Calculated properties

When trigonal F6LiV2 in P-31c, No. 163 is calculated with DFT-r2SCAN, the volume per atom is 10.8 Å^3/atom. When orthorhombic C2FeNa in Amm2, No. 38 is calculated with DFT-r2SCAN, the volume per atom is 13.0 Å^3/atom. When paraelectric P2Se6Sn2 in P2_1/c, No. 14 is calculated with HSE06+D3, the volume per atom is 23.9 Å^3/atom. Experiment gives P2Se6Sn2 (P21/c) a volume of 25.23 Å³/atom (diffraction). We ran DFT-r2SCAN on cubic Mg3PrZn4 in Im-3m, No. 229 and found that its volume per atom is 20.1 Å^3/atom. We ran DFT-r2SCAN on HgCdO2 in Cmcm and found that its volume per atom is 15.0 Å^3/atom. Measurements on HgCdO2 (C2/m) find a volume of 15.04 Å³/atom (diffraction). When TbCd2 in P6/mmm is calculated with DFT-PBE, the volume per atom is 24.8 Å^3/atom. In the lab, it shows a volume of 23.96 Å³/atom (diffraction). When tetragonal CuF6Mn in I4/mmm, No. 139 is calculated with DFT-r2SCAN, the volume per atom is 13.6 Å^3/atom. When hexagonal BF2Li3 in P-6m2, No. 187 is calculated with r2SCAN+rVV10, the volume per atom is 9.3 Å^3/atom. We ran DFT-r2SCAN on LaPt2AlGe in P4/nmm and found that its volume per atom is 19.6 Å^3/atom. When orthorhombic CaPbSr in Pnma, No. 62 is calculated with DFT-r2SCAN, the volume per atom is 35.6 Å^3/atom. Experiment gives CaPbSr (Pnma) a volume of 35.84 Å³/atom (diffraction). We ran PBE+U on monoclinic Cr2F6V in C2, No. 5 and found that its volume per atom is 13.4 Å^3/atom. We ran DFT-r2SCAN on cubic O16Rb4Si3Ti4 in P-43m, No. 215 and found that its volume per atom is 16.6 Å^3/atom. When orthorhombic AlCl2STl in Pnma, No. 62 is calculated with DFT-r2SCAN, the volume per atom is 27.4 Å^3/atom. We ran r2SCAN+rVV10 on tetragonal Br2K in I4/mmm, No. 139 and found that its volume per atom is 35.0 Å^3/atom. When orthorhombic B2NbNi2Re in Pmn2_1, No. 31 is calculated with DFT-PBE, the volume per atom is 10.6 Å^3/atom. When Pa3Ni2 in R-3 is calculated with DFT-r2SCAN, the volume per atom is 19.7 Å^3/atom. When tetragonal Br3CdCs2I in P4/nmm, No. 129 is calculated with DFT-r2SCAN, the volume per atom is 41.1 Å^3/atom. We ran DFT-r2SCAN on tetragonal Cl4KTl in I4_1/a, No. 88 and found that its volume per atom is 30.8 Å^3/atom. Measurements on it find a volume of 30.33 Å³/atom (diffraction). We ran r2SCAN+U on rhombohedral CrLu3O6 in R-3, No. 148 and found that its volume per atom is 12.8 Å^3/atom. We ran DFT-r2SCAN on arsenopyrite-type AsFeTe and found that its volume per atom is 17.9 Å^3/atom. When tetragonal Br3OW in P4_2/mnm, No. 136 is calculated with r2SCAN+U+rVV10, the volume per atom is 25.4 Å^3/atom. We ran DFT-r2SCAN on hexagonal FeGeNi in P-62m, No. 189 and found that its volume per atom is 12.6 Å^3/atom. When NaLi3TeO5 in P-1 is calculated with DFT-r2SCAN, the volume per atom is 9.9 Å^3/atom. We ran DFT-r2SCAN on monoclinic AcAsOSe2 in P2_1/m, No. 11 and found that its volume per atom is 25.1 Å^3/atom.